Simulation summary

Task: estimate the DFT-LDA result for VZrS3Se [P3m1].
Answer: calculated band gap Eg 0.00 eV

Task: estimate the HSE06@PBE result for H2CdGeO4 [Pm] (+1% biaxial strain in the (001) plane, other dimensions held).
Answer: calculated band gap Eg 2.88 eV

Q: What does r2SCAN meta-GGA give for cubic Laves phase yttrium dialuminide (fixed LuAl2 cell) (remark: without LO-TO splitting)?
A: The highest-frequency Γ mode without LO–TO splitting is 431 cm-1.

Task: estimate the GFN1-xTB (tight binding) result for willemite-II silicon nitride (biaxial ε∥ = +1%, (001) plane) (remark: doubtful).
Answer: reciprocal of the direction-averaged inverse hole effective mass 2.439 mₑ

Q: What does r2SCAN+D3(BJ) give for Al2PSb [P4/mmm]?
A: The DOS near EF (about ±0.2 eV) is 0.470 states/eV per atom.

Q: What does RPBE give for rocksalt indium(III) nitride (+2.4% (001) biaxial strain, out-of-plane dimension fixed)?
A: The ΔE vs. the undeformed cell is 14.37 meV atom⁻¹ and the half-trace of the in-plane stress tensor (compression negative) is 6.438 GPa.

Task: estimate the DFT-LDA result for MoW3Se6Te2 [P3m1] (biaxial ε∥ = +0.75%, (0001) plane).
Answer: calculated smallest valence-to-conduction band gap at the same k-point 1.120 eV

Task: estimate the GGA-PBEsol result for H3Cu2O3I [R-3m].
Answer: DOS near EF (about ±0.4 eV) 0.506 states/eV per atom, spin polarisation in the vicinity of the Fermi level -17.00 % and maximum atom-resolved spin moment 0.549 μ_B

Task: estimate the PW91 result for Mo6C5 (molybdenum carbide) [C2/m].
Answer: DOS near EF (about ±0.4 eV) 0.606 states/eV per atom

Task: estimate the WC result for wurtzite aluminum nitride [P63mc] (biaxial ε∥ = -0.75%, (0001) plane).
Answer: calculated band gap Eg 4.13 eV
When unstrained AlN (P63mc) is measured, the band gap is 6.0 eV (direct).

Task: estimate the GGA-PBEsol result for γ-triphosphorus pentanitride.
Answer: mean atomic volume 9.3 Å3/atom
Measurements on it find a volume of 9.25 Å³/atom (diffraction).

Task: estimate the GGA-PBEsol result for ScCo6Ge6 (scandium cobalt germanide) [P6/mmm].
Answer: DOS near EF (about ±0.4 eV) 0.745 states/eV per atom

Task: estimate the RPBE+D3 result for trigonal tellurium [P3121].
Answer: c44 31.85 GPa, Voigt-Reuss-Hill Poisson ratio ν_VRH 0.205, longitudinal sound speed in the polycrystalline material 2.684 km/s, transverse acoustic velocity vT in polycrystalline form 1.636 km/s and θD^el 166.3 K
In the lab, it shows a C44 of 30.94 GPa (single crystal), a Poisson's ratio of 0.33 (hexagonal), a longitudinal speed of sound of 2610 m/s (hexagonal, 293 K), a transverse speed of sound of 1.41 km/s (polycrystal, 98% dense, ultrasonic pulse-echo) and a Debye temperature of 153 K (low-temperature value).

Q: What does r2SCAN meta-GGA give for molybdenum mononitride [P63/mmc] (biaxial ε∥ = -2.4%, (0001) plane)?
A: The DOS near EF (about ±0.2 eV) is 0.329 states/eV per atom, the ΔE vs. the undeformed cell is 27.79 meV atom⁻¹ and the half-trace of the in-plane stress tensor (compression negative) is -19.49 GPa.

Q: What does GGA-PBEsol give for SbAl3P3As [Pmm2]?
A: The DOS near EF (about ±0.2 eV) is 0.249 states/eV per atom.

Q: What does MACE-MPA-0 (machine-learned potential) give for MoAg6 [Fm-3m]?
A: The mean atomic volume is 19.6 Å3/atom.